Simulation summary

At the DFT-PBEsol level, WNbGe2Si2 [C2/m] shows an atomic volume of 14.7 Å³ per atom.

At the DFT-PBEsol level, Zr2Mg [C2/m] (remark: doubtful: it relaxed to a cell whose proportions differ from the given one's by over 8%) shows an atomic volume of 22.7 Å³ per atom.

According to DFT-PBEsol, Fr2Ag4Cu2Te3S [Cm] has an atomic volume of 34.8 Å³ per atom.

According to DFT-PBEsol, In3TiZr4 [I4/mmm] has an atomic volume of 20.8 Å³ per atom.

At the DFT-HSE06 level, Al6NiTi [C2] shows an atomic volume of 14.9 Å³ per atom.

According to mBEEF, Pt6NbTi [P4/mmm] has an atomic volume of 14.8 Å³ per atom.

According to mBEEF, YbHO2 [P21/m] has an atomic volume of 10.3 Å³ per atom.

At the WC level, BiSb3O2S4 [Cm] shows an atomic volume of 21.2 Å³ per atom.

According to rVV10, LaScI2Br2 [Pm] has an atomic volume of 33.9 Å³ per atom.

At the DFT-r2SCAN level, Cu2LiCsBr4 [I222] shows an atomic volume of 32.3 Å³ per atom.

According to PET-OMAD-S (machine-learned potential), TaMo3 [Fm-3m] has an atomic volume of 15.8 Å³ per atom.

According to r2SCAN+D3(BJ), Sb4As2S3Se6 [P-1] has an atomic volume of 25.2 Å³ per atom.

At the DFT-PBEsol level, barium ruthenate (BaRuO3) [P63mc] shows an atomic volume of 14.2 Å³ per atom. Experimentally, BaRuO3 (R-3m) has a volume of 13.78 Å³/atom (diffraction).

At the DFT (LDA) level, InAlS2 [I4/mcm] shows an atomic volume of 21.5 Å³ per atom.

At the DFT-HSE06 level, Zn2LiCu2Au4 [C2/m] shows an atomic volume of 15.1 Å³ per atom.

At the DFT-r2SCAN level, CoFeSi [Pnma] shows an atomic volume of 11.0 Å³ per atom.